Simulation summary

MACE-MPA-0 (machine-learned potential) gives Fe3P2O10 (C2/m) (+2% uniaxial strain along [100]) a mean atomic volume of 12.0 Å3/atom.

LDA gives titanium orthosilicate (TiSiO₄) (No. 65) (+3% biaxial strain parallel to (001)) an a-axis length of 6.380 angstrom, a unit-cell edge length b of 6.429 angstrom, a c-axis lattice parameter of 2.727 angstrom, a density of 4.155 g/cm^3, an average nearest-neighbor distance of 1.834 angstrom and a shortest Si–neighbor distance in the first coordination shell of 1.792 angstrom.

PBE+D3(BJ) gives zinc blende aluminum arsenide (No. 216) a mean atomic volume of 22.8 Å3/atom. In the lab, it shows a volume of 22.67 Å³/atom (diffraction).

optB88-vdW gives NbWS₃Se (No. 156) (-2% biaxial strain parallel to (0001)) an electronic DOS in a window of about ±0.2 eV centered on the Fermi energy of 0.475 states/eV per atom.